rev-vdW-DF2 run on ordered FeSe0.5Te0.5 in P4mm, free-standing 2D crystal, 2-layer finished: density of states within about 0.2 eV of the Fermi level = 0.694 states/eV per atom, spin polarisation near the Fermi level = -1.37 %, largest spin moment on one atom = 1.760 μB
DFT (PBE) run on delta-TiN finished: density of states within about 0.2 eV of the Fermi level = 0.426 states/eV per atom, mean Fermi velocity = 7.005 10⁵ m/s
AM05 run on PdRuSi4 in R-3m finished: density of states within about 0.2 eV of the Fermi level = 0.357 states/eV per atom
DFT-LDA run on CrB(001) in Cmcm, 5.8 Å thick layer (remark: doubtful) finished: density of states within about 0.2 eV of the Fermi level = 0.945 states/eV per atom
DFT (PBEsol) run on CuAu3(111) in Pm-3m, 6.9 Å thick layer finished: density of states within about 0.2 eV of the Fermi level = 0.435 states/eV per atom
DFT (PBE) run on NbTiB2(100) in Pmn21, 6.2 Å thick layer finished: density of states within about 0.2 eV of the Fermi level = 0.593 states/eV per atom
r2SCAN meta-GGA run on fcc Co finished: density of states within about 0.2 eV of the Fermi level = 0.689 states/eV per atom, mean Fermi velocity = 5.262 10⁵ m/s, spin polarisation near the Fermi level = -64.24 %, largest spin moment on one atom = 1.917 μB; vs experiment: Co (cubic close-packed (fcc), nanocrystalline, Fm-3m): ordered moment 1.8 μB (film, 21.6 nm, for Co, 300 K, SQUID magnetometry)
DFT (PBE) run on orthorhombic NiGe in Pnma, (100) surface, 5.3 Å film finished: density of states within about 0.2 eV of the Fermi level = 0.519 states/eV per atom
DFT (PBEsol) run on Lu2Pt2BiSb in R3m, (11-20) surface, 4.6 Å film (remark: doubtful) finished: density of states within about 0.2 eV of the Fermi level = 0.139 states/eV per atom
DFT-LDA run on rutile VO2 in P42/mnm finished: density of states within about 0.2 eV of the Fermi level = 0.536 states/eV per atom, spin polarisation near the Fermi level = 86.64 %, largest spin moment on one atom = 1.124 μB
rev-vdW-DF2 run on ReMoSe4 in Cm finished: density of states within about 0.2 eV of the Fermi level = 0.409 states/eV per atom
BLYP run on ordered Hf0.5Ti0.5N in P4/mmm finished: density of states within about 0.2 eV of the Fermi level = 0.415 states/eV per atom, mean Fermi velocity = 7.186 10⁵ m/s
DFT (PBE) run on Ag2NiPd(110) in Pmmm, 9.1 Å thick layer finished: density of states within about 0.2 eV of the Fermi level = 1.002 states/eV per atom, spin polarisation near the Fermi level = -65.84 %, largest spin moment on one atom = 0.578 μB
DFT (PBEsol) run on NiPtMo in Imm2 finished: density of states within about 0.2 eV of the Fermi level = 0.673 states/eV per atom, mean Fermi velocity = 4.234 10⁵ m/s
DFT (PBEsol) run on V3S4(0001) in P63/m, 8.0 Å thick layer finished: density of states within about 0.2 eV of the Fermi level = 0.876 states/eV per atom
DFT (PBE) run on rhombohedral Sb (remark: doubtful) finished: density of states within about 0.2 eV of the Fermi level = 0.063 states/eV per atom
DFT (PBEsol) run on CsCl-type CoSi(110) in Pm-3m, 11.7 Å thick layer finished: density of states within about 0.2 eV of the Fermi level = 0.620 states/eV per atom, spin polarisation near the Fermi level = -14.82 %, largest spin moment on one atom = 0.601 μB
DFT (PBEsol) run on TaTiGe2Si2 in F222 finished: density of states within about 0.2 eV of the Fermi level = 0.284 states/eV per atom, shear modulus (Hill average) = 114.2 GPa, Young's modulus (Hill average) = 277.5 GPa, Poisson's ratio (Hill average) = 0.215, longitudinal speed of sound in a polycrystal = 6.263 km/s, transverse speed of sound in a polycrystal = 3.772 km/s
r2SCAN meta-GGA run on Al2CoPtRu2(110) in P4mm, 4.1 Å thick layer finished: density of states within about 0.2 eV of the Fermi level = 0.773 states/eV per atom, spin polarisation near the Fermi level = 1.41 %, largest spin moment on one atom = 1.574 μB
DFT (PBE) run on Ni2SrGe2(100) in I4/mmm, 6.2 Å thick layer finished: density of states within about 0.2 eV of the Fermi level = 0.547 states/eV per atom
DFT-LDA run on HfSeTe in P3m1, sheet, 1 layer finished: density of states within about 0.2 eV of the Fermi level = 0.240 states/eV per atom
DFT (PBEsol) run on WMoSi4 in P21/m, (010) surface, 4.5 Å film finished: density of states within about 0.2 eV of the Fermi level = 0.653 states/eV per atom
r2SCAN meta-GGA run on MnP(100) in Pnma, 5.2 Å thick layer (remark: doubtful) finished: density of states within about 0.2 eV of the Fermi level = 0.671 states/eV per atom
DFT (PBEsol) run on B2 AlFe(110), 10.2 Å thick layer finished: density of states within about 0.2 eV of the Fermi level = 1.035 states/eV per atom, spin polarisation near the Fermi level = -49.61 %, largest spin moment on one atom = 2.051 μB